DFT results

crystal  symmetry  case  method  result  measured
Cs2HgPdF6  Fm-3m  -  HSE06  theoretical least direct gap 2.81 eV; density 6.23 g/cm³  -
CsTaS3  No. 36  -  HSE06  theoretical least direct gap 1.26 eV; theoretical band gap with spin-orbit coupling 1.26 eV  -
K2PdCl2F2  No. 65  -  HSE06  theoretical least direct gap 3.13 eV  -
CsSn2I5  No. 65  -  HSE06  theoretical least direct gap 1.10 eV  -
Cs2GeSe4  No. 12  -  HSE06  theoretical least direct gap 2.74 eV  -
Rb2CuInBr6  No. 225  -  HSE06  theoretical least direct gap 0.47 eV  -
Rb3ScV2O8  No. 164  -  r2SCAN+rVV10  theoretical least direct gap 3.67 eV  -
LiClO2  P42/ncm  -  r2SCAN  theoretical least direct gap 3.04 eV  -
K4TiMn2As4  I-42m  -  r2SCAN+rVV10  theoretical least direct gap 0.73 eV  -
NaLiGaSb  No. 216  -  HSE06  theoretical least direct gap 0.69 eV; density 4.17 g/cm³  -
VIOF6  P-1  -  HSE06  theoretical least direct gap 3.30 eV  -
Y7Rh5Te8  No. 38  -  HSE06  theoretical least direct gap 0.85 eV  -
Pb2CdBr6  P-3  -  HSE06  theoretical least direct gap 3.96 eV  -
LuTiO3  No. 155  no spin  r2SCAN  theoretical least direct gap 0.39 eV  -
Hg4AsSeBr  No. 160  -  HSE06  theoretical least direct gap 1.94 eV  -
Ba2LaPuO6  No. 14  -  r2SCAN  theoretical least direct gap 1.43 eV  -
EuBe3Al2O7  Cm  -  r2SCAN  theoretical least direct gap 1.52 eV  -
Ba3La2Al2O7(O2)2  I4/mmm  -  r2SCAN  theoretical least direct gap 2.66 eV  -
IrSBr  No. 12  -  HSE06  theoretical least direct gap 1.84 eV  -
Li6AsSeI  P63mc  -  r2SCAN  theoretical least direct gap 2.74 eV  -
TlAg2I3  P-4m2  -  HSE06  theoretical least direct gap 2.71 eV  -
Cu2GaAlS4  I-4  -  r2SCANh  theoretical least direct gap 2.50 eV; density 3.95 g/cm³; energy above competing phases 1 meV/atom  -
LiVCl3  P-31m  -  r2SCAN+U  theoretical least direct gap 3.26 eV  -
LuTeCl  No. 186  -  PBE  theoretical least direct gap 2.34 eV  -
Li2IBr  No. 166  -  HSE06  theoretical least direct gap 4.67 eV  -
KLiMoO4  No. 173  -  r2SCANh  theoretical least direct gap 5.92 eV; density 2.86 g/cm³; energy above competing phases 13 meV/atom  -
BaLu2O4  No. 227  -  HSE06  theoretical least direct gap 4.93 eV  -
Y2GeI2  No. 166  -  HSE06  theoretical least direct gap 1.02 eV  -
K3SrTlSn3  No. 9  -  HSE06  theoretical least direct gap 0.79 eV  -
Cu2Mn3Te4  No. 111  -  HSE06  theoretical least direct gap 1.83 eV  -
FrCaI3  P63/mmc  -  HSE06  theoretical least direct gap 4.56 eV  -
PbV2O6  C2/m  -  HSE06  theoretical least direct gap 3.09 eV  PbV2O6 (Pnma): band gap 2.6 eV